1. orthorhombic HfTiSi4 (space group Amm2), +0.75% uniaxial deformation along [100]: GGA-PBEsol volume 15.0 Å³/atom
2. monoclinic Sn3Ge2Si (space group Cm): r²SCAN volume 28.1 Å³/atom
3. orthorhombic Ti2NbCo9 (space group Cmmm), +3.6% uniaxial deformation along [100]: GGA-PBEsol volume 11.3 Å³/atom
4. monoclinic InGa2AlO6 (space group Cm): SevenNet-l3i5 (machine-learned potential) volume 11.5 Å³/atom
5. hexagonal SiSb (space group P-6m2): GGA-PBEsol volume 21.3 Å³/atom
6. HfSnSi2O8 (space group I-4m2), -1.2% biaxial strain in the (001) plane: MACE-MPA-0 (machine-learned potential) volume 10.8 Å³/atom
7. tetragonal W3MoGe3Si5 (space group P4mm), +2.4% equibiaxial strain in (001): PET-OMAD-S (machine-learned potential) volume 14.5 Å³/atom
8. cubic Ga3O4 (space group Fd-3m), -0.8% uniaxial deformation along [001]: r²SCAN volume 10.9 Å³/atom
9. monoclinic Mg6CdZnO8 (space group C2/m), +2.25% uniaxial deformation along [100]: vdW-DF volume 10.8 Å³/atom
10. monoclinic Si2GeO6 (space group C2): rigid-ion Morse (force field) volume 13.7 Å³/atom
11. trigonal ZrMoN2 (space group P-3m1): PET-MAD-S 1.6 (machine-learned potential) volume 11.3 Å³/atom
12. rocksalt LaAs (space group Fm-3m): LDA volume 27.9 Å³/atom [measured: volume = 28.72 Å³/atom (diffraction)]